Calculations on cubic Li2 Ni1 Sn1 (F-43m, No. 216) with DFT-r2SCAN yield a formation energy of -0.32 eV per atom.

With DFT-PBE, we obtain for Ca2Ni3B6 (Cmmm) a volume of 10.6 Å³ per atom.

Calculations on trigonal Mn1 S1 (P-3m1, No. 164) with DFT-PBE yield a net magnetic moment of 0.00 μB per atom.

Measurements on Ge (Fd-3m) find a cohesive energy of 3.85 eV per atom (experimental). Measurements on Ge (α, Fd-3m) find a density of 5.32 g/cm³. Calculations on beta-tin Ge (I4<sub>1</sub>/amd, No. 141) with DFT-PBE yield a density of 6.25 g/cm³, an energy above competing phases of 229 meV/atom, a cohesive energy of 3.50 eV/atom and a states at Fermi level of 0.40 per eV per atom.

Calculations on orthorhombic Mn3 Rb2 S4 (C222, No. 21) with DFT-PBE yield a net magnetic moment of 0.56 μB per atom.

With DFT-r2SCAN, we obtain for tetragonal Ag1 F1 Se1 Sr1 (P4/nmm, No. 129) a net magnetic moment of 0.00 μB per atom.

Calculations on RbRuSe2 (C2/c) with DFT-r2SCAN yield a density of 4.84 g/cm³, an energy above competing phases of 72 meV/atom and a cohesive energy of 3.72 eV/atom.

Calculations on rhombohedral Co1 Fe3 Li4 O8 (R-3m, No. 166) with r2SCAN+U yield a magnetisation of 0.00 T and a lead of parallel spins over the best other order of -4 meV per magnetic atom.

In the lab, NaFeCl4 (P212121) shows a volume of 26.45 Å³/atom (diffraction). With r2SCAN+rVV10, we obtain for NaFeCl4 (P212121) a volume of 24.9 Å³ per atom.

Calculations on monoclinic Na5 O6 Os1 (C2/m, No. 12) with DFT-r2SCAN yield a largest atomic moment of 0.41 μB, a magnetisation of 0.00 T and a lead of parallel spins over the best other order of -5 meV per magnetic atom.

Calculations on tetragonal Hf4 Ni1 Pt1 (P4/nbm, No. 125) with DFT-PBE yield a formation energy of -0.55 eV per atom.

With DFT-r2SCAN, we obtain for Cr2SiB2 (Pmmn) (no spin) a bulk modulus of 277 GPa.

Calculations on HgZrF6 (I4122) with DFT-r2SCAN yield a net magnetic moment of 0.00 μB per atom.

Calculations on monoclinic Cr2 F5 O1 (C2, No. 5) with r2SCAN+U yield a volume of 11.3 Å³ per atom.

Calculations on rhombohedral La3 Te6 Y1 (R-3c, No. 167) with r2SCAN+D4 yield a volume of 33.5 Å³ per atom.

With r2SCAN+rVV10, we obtain for orthorhombic UO<sub>2</sub>(OH)<sub>2</sub>·H<sub>2</sub>O (Pnc2, No. 30) a density-of-states mass of the holes of 7.77 mₑ, a holes' distance to the next band at their edge of 0.09 eV and a holes' least distance to the next band, among the states near their edge of 0.00 eV.

Calculations on tetragonal Ge2 Mn1 Nd1 Pd1 (I-4m2, No. 119) with DFT-r2SCAN (remark: 4f moments left out) yield a net magnetic moment of 0.00 μB per atom.

Calculations on hexagonal Al1 B1 Be1 (P-62m, No. 189) with DFT-PBE yield a density of 2.80 g/cm³, an energy above competing phases of 100 meV/atom, a cohesive energy of 4.42 eV/atom and a states at Fermi level of 0.14 per eV per atom.

With r2SCAN+rVV10, we obtain for Eu2Bi2Te2S3 (P-3m1) a density of 6.81 g/cm³, a cohesive energy of 3.96 eV/atom and a states at Fermi level of 0.07 per eV per atom.

Calculations on triclinic B1 Li1 O3 Pb1 (P-1, No. 2) with DFT-r2SCAN yield a formation energy of -2.12 eV per atom.

Calculations on ThHfBr2Cl6 (C2) with DD-r2SCANH with spin-orbit coupling yield an excess of the least direct gap over the band gap by DD-r2SCANH of 0.00 eV.

Calculations on orthorhombic Cs2 Fe1 O5 V1 (Ima2, No. 46) with r2SCAN+U yield a formation energy of -2.15 eV per atom.

Calculations on triclinic Cs4 Ni1 O5 (P-1, No. 2) with r2SCAN+U yield a density of 4.48 g/cm³ and an energy above competing phases of 30 meV/atom.

With DFT-HSE06, we obtain for monoclinic Cu1 Lu2 Na1 S4 (C2/m, No. 12) a calculated least direct gap of 0.96 eV.